First-principles data

## trigonal CoAgNi (P3m1), uniaxial strain ε = -2.25% along [0001]
GGA-PBEsol results
remark: doubtful
a: 2.640 angstrom
c: 6.233 angstrom
theoretical density: 9.953 g/cm3
average nearest-neighbor distance: 2.458 angstrom
shortest Ag–neighbor distance in the first coordination shell: 2.640 angstrom
longest center-to-vertex distance in the Ag coordination polyhedron: 2.697 angstrom

## orthorhombic perovskite strontium zirconate (Pnma)
PW91 results
remark: doubtful: it includes the strain energy of another functional's geometry
structural energy difference relative to the Pm-3m form: -42.70 meV atom⁻¹

## Hf3Zr2N5 (Immm), +1% biaxial strain in the (100) plane
r²SCAN results
a: 3.188 angstrom
b lattice parameter: 4.588 angstrom
c: 16.23 angstrom
theoretical density: 11.02 g/cm3
average nearest-neighbor distance: 2.259 angstrom
shortest N–neighbor distance in the first coordination shell: 2.238 angstrom

## rock-salt HfN (Fm-3m)
r²SCAN results
remark: without LO-TO splitting
highest-frequency Γ mode without LO–TO splitting: 500 cm^-1

## hexagonal CdS (cadmium sulfide) (P63mc)
r²SCAN results
remark: without LO-TO splitting
highest-frequency Γ mode without LO–TO splitting: 296 cm^-1
lab value: CdS (F-43m): highest zone-centre phonon = 246 cm⁻¹ (film, 4.1 nm, 100 K, in situ resonant Raman)

## Sn2ZrTiO6 (Pmm2)
SevenNet-l3i5 (machine-learned potential) results
mean atomic volume: 14.5 Å^3/atom

## Cr2SbTe (P-6m2)
LDA results
density of electronic states g(E) within roughly 0.2 eV on either side of the Fermi level: 0.632 states/eV per atom
average vF: 3.311 10⁵ m/s
DOS spin polarization near EF: 33.99 %
largest on-site spin moment: 3.157 μB

## tetragonal MgMnO2 (I41/amd)
PBE+U results
a: 6.195 angstrom
c: 8.738 angstrom

## defect chalcopyrite zinc gallium selenide (I-4)
LDA results
hole effective mass mh* harmonically averaged over directions: 0.251 m_0

## tetragonal Hf3SnO8 (P4/mmm)
GW (G0W0 from PBE) results
computed minimum direct band gap: 2.767 eV

## Hg5SeTe4 (I4/mmm), on the lattice of Pb5SeTe4
rev-vdW-DF2 results
density of electronic states g(E) within roughly 0.2 eV on either side of the Fermi level: 0.841 states/eV per atom

## tetragonal Mn2GaAl2Ge (P4mm)
GGA-PBE results
mean atomic volume: 15.0 Å^3/atom

## GeBiSbS4 (I-4m2)
optB88-vdW results
computed VBM–CBM gap: 0.00 eV

## orthorhombic ordered InP0.875As0.125 (Fmm2)
PET-OMAD-S (machine-learned potential) results
lowest optical-branch frequency at the BZ center (negative for an imaginary mode): 58.11 cm^-1

## ZrSnO4 (P-3m1), -1.5% biaxial strain in the (0001) plane
HSE06@PBE results
computed minimum direct band gap: 4.050 eV

## orthorhombic Zr2VRu3Si3 (Amm2)
GGA-PBEsol results
a: 3.634 angstrom
b lattice parameter: 11.11 angstrom
c: 6.621 angstrom
theoretical density: 7.714 g/cm3
average nearest-neighbor distance: 2.507 angstrom

## tetragonal MgSnZn2O4 (P-42m), uniaxial strain ε = +0.8% along [001]
GGA-PBEsol results
remark: doubtful
hole effective mass mh* harmonically averaged over directions: 1.557 m_0

## α-manganese(II,III) oxide, +2% (100) biaxial strain
SevenNet-0 (machine-learned potential) results
remark: not the ground state
mean atomic volume: 12.2 Å^3/atom
lab value: unstrained Mn3O4 (I41/amd): volume = 11.21 Å³/atom (diffraction)

## orthorhombic ordered Cd0.8Hg0.2Te (Imm2)
HSE06@PBE results
computed VBM–CBM gap: 1.11 eV
lab value: Cd0.8Hg0.2Te (alloy, F-43m): band gap = 1.05 eV (300 K, optical transmission)

## L12 Ni3Pt (Pm-3m)
r²SCAN results
remark: doubtful: it includes the strain energy of another functional's geometry
heat of formation: -0.09 eV/atom

## hexagonal Zr2CTe (P63/mmc)
SevenNet-0 (machine-learned potential) results
heat of formation: -0.93 eV/atom

## GeSiO4 (I-4), +1.5% biaxial strain in the (001) plane
GGA-PBE results
lowest optical-branch frequency at the BZ center (negative for an imaginary mode): 140.3 cm^-1
average high-frequency dielectric constant: 2.450
n∞ (orientational average): 1.565
Δn (ne − no): 0.003

## triclinic Sc2AlIn3N6 (P1)
SevenNet-0 (machine-learned potential) results
mean atomic volume: 14.5 Å^3/atom

## Fe2Co3Ni3 (Pmmm)
EAM (force field) results
remark: without LO-TO splitting
highest-frequency Γ mode without LO–TO splitting: 311 cm^-1

## orthorhombic HfVTi2O8 (Cmm2), -0.5% (100) biaxial strain
GGA-PBEsol results
magnetization M: 0.08 μB per atom

## tetragonal ordered Sn0.5Ge0.5S2 (I-4)
PBE0@PBE results
computed minimum direct band gap: 3.772 eV

## monoclinic ZrMo3N4 (C2/m)
PET-OMat-S (machine-learned potential) results
VRH shear modulus G: 94.20 GPa
Young's modulus (Voigt–Reuss–Hill average): 252.9 GPa
Hill-averaged Poisson ratio: 0.342
polycrystalline longitudinal sound velocity: 6.835 km/s
polycrystalline transverse sound velocity: 3.348 km/s
Debye temperature from elastic wave velocities: 507.3 K

## monoclinic ordered Cd0.75Zn0.25Te (Cm), +3% (001) biaxial strain
HSE06@PBE results
computed VBM–CBM gap: 1.22 eV

## Ca2BiTaO6 (P4/mmm)
GGA-PBE results
mean atomic volume: 15.2 Å^3/atom

## monoclinic CrTi2HfN4 (P2/m), +1.6% (001) biaxial strain
PET-OMat-S (machine-learned potential) results
strain energy Es: 6.511 meV atom⁻¹
average in-plane stress (tensile positive): 6.502 GPa

## rhombohedral ordered Al1.5Ga0.5O3 (R3), pressurized to 4 GPa
PET-OMAD-S+D3(BJ) (machine-learned potential) results
mean atomic volume: 8.6 Å^3/atom

## orthorhombic Co3Ni3Cu2 (Pmm2)
EAM (force field) results
VRH shear modulus G: 71.77 GPa
Young's modulus (Voigt–Reuss–Hill average): 187.8 GPa
Hill-averaged Poisson ratio: 0.308
polycrystalline longitudinal sound velocity: 5.396 km/s
polycrystalline transverse sound velocity: 2.841 km/s
Debye temperature from elastic wave velocities: 422.6 K